Fe6PtPd (P4/mmm) | PET-OMat-S (machine-learned potential) | G_Hill 35.36 GPa | isotropic Young's modulus in the Voigt–Reuss–Hill (VRH) scheme 96.92 GPa | elastic constant C11 144.5 GPa | elastic constant C12 113.5 GPa | elastic constant C13 117.3 GPa | elastic constant C33 137.2 GPa
cubic La6Co6As17 (I-43m) | DFT-PBE | ΔEf -0.69 eV per atom
monoclinic HfTaC2 (C2/m), C2/m order | DFT-PBE | mean density of states in a window of roughly ±0.4 eV centred on EF 0.264 states/eV per atom | ΔE vs. Cm order 3.372 meV atom⁻¹
tetragonal lead titanium oxide | DFT (LDA) | volume per atom 12.1 Å3/atom; vs expt.: volume 12.62 Å³/atom (298 K, diffraction)
tetragonal KLi2BN2 (I4/mmm), +0.5% biaxial strain in the (110) plane | DFT (LDA) | volume per atom 11.1 Å3/atom
C36 NbCo2 (P6_3/mmc), at 10 GPa | DFT (LDA) | mean density of states in a window of roughly ±0.4 eV centred on EF 1.439 states/eV per atom
MnBiSbSe4, sheet | DFT-PBE | EA 4.67 eV
hexagonal Na2CdSn (P6_3/mmc) | PET-OMat-S (machine-learned potential) | ΔEf -0.20 eV per atom
rhombohedral ordered Ge0.2Si0.8 (R3m), -1.5% uniaxial strain along [11-20] | CHGNet 0.3.0 (machine-learned potential) | total energy per atom referenced to zero strain 1.056 meV atom⁻¹ | stress along the uniaxial loading direction (positive for tension) -1.159 GPa
body-centered cubic elemental sodium, at 2 GPa | r2SCAN+D3(BJ) | volume per atom 30.1 Å3/atom; vs expt.: Na (Im-3m) at ambient pressure: volume 39.49 Å³/atom (293 K, diffraction)
trigonal Zn3S2Te (P3m1), +2% biaxial strain in the (0001) plane | DFT (LDA) | total energy per atom referenced to zero strain 6.906 meV atom⁻¹ | avg. in-plane stress (+ = tension) 2.667 GPa
2H-TaS2 (P63/mmc) | PBE+D3(BJ) | mean density of states in a window of roughly ±0.2 eV centred on EF 0.739 states/eV per atom | Drude ħω_p (rms average over x, y and z) 3.169 eV | in-plane Drude plasma frequency 3.738 eV | bare c-axis plasma frequency ωp,c 1.474 eV | direction-averaged ρλ 15.49 10⁻¹⁶ Ω m² | product of resistivity and electron mean free path in the ab plane 11.09 10⁻¹⁶ Ω m²; vs expt.: plasma energy 2.98 eV (single crystal, in the basal plane, in-plane reflectivity), plasma energy 2.98 eV (roughly, in the basal plane, from the integrated optical conductivity, on a single crystal)